First-principles data

r2SCAN predicts that the point defect N$_{\mathrm{Te}}$ in CdI2-type palladium ditelluride (1/18 substitution) has an energy of substitution of 4.25 eV.

r2SCAN gives the point defect Sb$_{\mathrm{S}}$ in sodium hydrosulfide (R3m) (1/12 substitution) (remark: doubtful) a largest single-site spin moment (m$_{max}$) of 0.062 μ_B.

When Ba2In2O5 (Ima2) is measured, the optical gap is 2.94 eV (at an unstated temperature, by diffuse reflectance spectroscopy, on a polycrystal). DD-RSH-CAM predicts that the neutral point defect Va$_{\mathrm{O}}$ (site 2 of 4) in barium indate (Pmm2) (supercell of 36 atoms) (remark: doubtful) has a calculated widest band gap in the vicinity of the Fermi level of 1.378 eV.

r2SCAN gives the (010) surface of Mg2Si (Pnma) (4.2 Å film) an ionization potential (IP) of 3.22 eV.

r2SCAN predicts that Cd3 Pb4 Se1 Te6 (P-1) has an a-axis lattice constant of 4.465 Å, a unit cell dimension b of 7.698 Å and a c of 13.28 Å.

r2SCAN predicts that C2 Ge1 Si5 Sn2 (Cm) has a formation energy from the elements of 0.35 eV atom⁻¹.

r2SCAN predicts that the (101) face of Ba1 La2 O2 (I4/mmm) (12.2-Å-thick slab) has a vacuum work function of 2.27 eV.

rMS-RPBEl predicts that As2 Co2 Fe1 Mn1 (Pmc2$_{1}$) has a density of states N(E) averaged over approximately E$_{F}$ ± 0.4 eV of 0.567 states/eV per atom, an electron spin polarization in an energy window around E$_{F}$ of -3.98 % and a largest single-site spin moment (m$_{max}$) of 3.601 μ_B.

BEEF-vdW predicts that the (10-10) surface of RuZn2Si (P63/mmc) (6.9 Å film) has a calculated VBM–CBM gap of 0.00 eV.

optB88-vdW predicts that In3 Pd2 Sc3 (P-62m) (remark: doubtful: it includes the strain energy of another functional's geometry) has a formation energy from the elements of -0.70 eV atom⁻¹.

When undoped Cu2ZnSnSe4 (kesterite, I-4) is measured, the band gap is 1.0 eV (approximate value). WC gives the point defect Cl$_{\mathrm{Se}}$ in stannite-type CZTSe (1/16 substitution) a calculated widest band gap in the vicinity of the Fermi level of 0.393 eV and a calculated E$_{gap}$ (HOMO-LUMO) of 0.000 eV.

r2SCAN predicts that a neutral Mn vacancy in SrCaMnSe3 (Cmcm) (36-atom cell) (remark: not the ground state) has a cell spin magnetic moment of 23 μ_B and a largest single-site spin moment (m$_{max}$) of 4.263 μ_B.

PBEsol gives Au2 Bi1 Sr2 (Cmmm) an incompressibility of 48 GPa.

PET-OMat-S (machine-learned potential) gives the point defect In$_{\mathrm{Sn}}$ (site 2 of 4) in S3 Se7 Sn4 V1 (P3m1) (1/12 substitution) (remark: doubtful: it includes the strain energy of another functional's geometry) an energy of substitution of 0.36 eV.

r2SCAN predicts that the (001) face of Ag1 Al1 Cu1 (P2$_{1}$/m) (8.2-Å-thick slab) has a vacuum work function of 4.04 eV.

MS0 gives Au1 Ti1 Tl1 (F-43m) a cell volume per atom of 20.9 Å^3/atom.

HSE06 predicts that Rh substituting for Hg in beta-HgS (F-43m) (1 in 16) (remark: doubtful: it includes the strain energy of another functional's geometry) has an energy of substitution of 0.61 eV.

LDA predicts that Se substituting for Al in NiAs-type AlAs (P63/mmc) (1 in 18) (remark: doubtful: it includes the strain energy of another functional's geometry) has an energy of substitution of 1.63 eV.

r2SCAN gives Au1 Ba2 Se1 (Pmmn) an elastic Debye temperature θ$_{D}$ of 156.7 K.

r2SCAN gives the point defect Nb$_{\mathrm{Sc}}$ in Al3 Sc2 Zn1 (R-3m) (1/8 substitution) an a-axis lattice constant of 5.310 Å, a c of 12.71 Å, an average of the 16 shortest interatomic distances from the doping site of 3.087 Å and a per-atom volume change ΔV/V$_{0}$ of -1.827 %.

PBEsol gives the point defect Al$_{\mathrm{Si}}$ in Cu3 Si2 Sr1 (P6$_{3}$/mmc) (1/12 substitution) an energy of substitution of 0.14 eV.

HSE06 gives the point defect Se$_{\mathrm{Te}}$ (site 5 of 6) in Cd5 Mg2 S1 Te6 (Cm) (1/12 substitution) an energy of substitution of -0.39 eV.

MS0 predicts that a (110) film of Mo4 Nb4 W3 (~9 Å thick, indexed on the ordered crystal's axes) has a vacuum work function of 4.21 eV.

r2SCAN predicts that Ba1 O8 Sn3 Sr1 (Cm) has a formation energy from the elements of -2.33 eV atom⁻¹.